CdMn4S5 in R-3m, +1.5% biaxial strain in the (0001) plane by GGA-PBEsol → volume per atom 16.4 A^3/atom
TaSnS2 in P63/mmc, -1% biaxial strain in the (0001) plane by r²SCAN → volume per atom 20.6 A^3/atom [measured: unstrained TaSnS2 (P63/mmc): volume 20.49 Å³/atom (diffraction)]
CoPt in Pm-3m, at 6 GPa by GGA-PBEsol → volume per atom 12.8 A^3/atom [measured: CoPt (P4/mmm) at ambient pressure: volume 13.34 Å³/atom (diffraction)]
hexagonal indium(II) telluride (InTe) in P-6m2 by PBE+D3(BJ) → volume per atom 35.2 A^3/atom [measured: InTe (Fm-3m): volume 29.22 Å³/atom (diffraction)]